When PtAu5 (No. 65) is calculated with r2SCAN+SOC, the average volume per atom is 17.0 Å^3/atom. When Fe2Co5PtNi4 (No. 2) is calculated with r²SCAN, the average volume per atom is 11.3 Å^3/atom. We ran r²SCAN on La2Sc (No. 155) and found that its average volume per atom is 32.8 Å^3/atom. We ran HSE on HfTiZrNi4Si4 (No. 44) and found that its average volume per atom is 13.5 Å^3/atom. When Cu2CdTiSe2Te2 (Fmm2) is calculated with GGA-PBEsol, the average volume per atom is 25.2 Å^3/atom. We ran r²SCAN on YbZnSn (No. 186) and found that its average volume per atom is 22.8 Å^3/atom. As measured, it has a volume of 23.32 Å³/atom (diffraction). When Co8Mn3AlGa4 (Pm-3m) is calculated with SevenNet-0 (machine-learned potential), the average volume per atom is 11.8 Å^3/atom. When CaIrO4 (C2/c) is calculated with MACE-MPA-0 (machine-learned potential), the average volume per atom is 14.3 Å^3/atom. When Zr2NbCo4Ge4 (No. 44) is calculated with GGA-PBEsol, the average volume per atom is 14.2 Å^3/atom. When NbPd6Zn (No. 123) is calculated with HSE, the average volume per atom is 14.9 Å^3/atom. When KICl2 (No. 15) is calculated with LDA, the average volume per atom is 33.8 Å^3/atom. In experiments on KICl2 (P21/c), the volume is 33.47 Å³/atom (diffraction). We ran SevenNet-0 (machine-learned potential) on MgBeHg8S4Se6 (C2) and found that its average volume per atom is 27.4 Å^3/atom. When Ca3Cu6As3SbP2 (No. 157) is calculated with MACE-MPA-0 (machine-learned potential), the average volume per atom is 19.7 Å^3/atom. We ran PET-OMAD-S (machine-learned potential) on KNaSrCaBr6 (R3) and found that its average volume per atom is 34.0 Å^3/atom. We ran r²SCAN on Cd3S2Te (No. 156) and found that its average volume per atom is 28.4 Å^3/atom. We ran GGA-PBEsol on Sc4CuAg3O8 (No. 166) and found that its average volume per atom is 13.3 Å^3/atom. When BaSr2Ag3O6 (No. 12) is calculated with GGA-PBEsol (remark: doubtful: it relaxed to a cell whose proportions differ from the given one's by over 8%), the average volume per atom is 15.1 Å^3/atom. We ran GGA-PBEsol on K2H2SeS (No. 1) and found that its average volume per atom is 32.6 Å^3/atom. When LaBiPbSnO6 (R3) is calculated with vdW-DF, the average volume per atom is 17.4 Å^3/atom. When Ag7CuAu (No. 8) is calculated with r2SCAN+SOC, the average volume per atom is 16.7 Å^3/atom. When Ta4GaTe3SeS4 (R3m) is calculated with r²SCAN, the average volume per atom is 23.9 Å^3/atom. We ran GGA-PBEsol on LaPSe (No. 62) and found that its average volume per atom is 23.2 Å^3/atom. When HfTaN (No. 129) is calculated with r2SCAN+SOC, the average volume per atom is 14.1 Å^3/atom. We ran r2SCAN+D3(BJ) on Ga8Te5SeS2 (No. 6) and found that its average volume per atom is 27.5 Å^3/atom. We ran SevenNet-l3i5 (machine-learned potential) on HfAu5Ag2 (No. 69) and found that its average volume per atom is 18.4 Å^3/atom. We ran GGA-PBEsol on Cs3ClBr2 (No. 164) and found that its average volume per atom is 44.6 Å^3/atom. When rock-salt GaP (Fm-3m) is calculated with GGA-PBEsol, the average volume per atom is 16.5 Å^3/atom. When GaP (F-43m) is measured, the volume is 20.24 Å³/atom (diffraction). We ran HSE on Sc3Au3ZnSn2 (Amm2) and found that its average volume per atom is 20.0 Å^3/atom. We ran GGA-PBEsol on YAgSnTe3 (No. 11) and found that its average volume per atom is 29.1 Å^3/atom. We ran r²SCAN on MgZr2Mo (P4/mmm) and found that its average volume per atom is 20.6 Å^3/atom. We ran HSE on Pb2Mg2As2O8ClF (C2) and found that its average volume per atom is 14.7 Å^3/atom. We ran r2SCAN+D3(BJ) on H6SeSBr2 (R3m) (remark: doubtful: it relaxed to a cell whose proportions differ from the given one's by over 8%) and found that its average volume per atom is 15.5 Å^3/atom.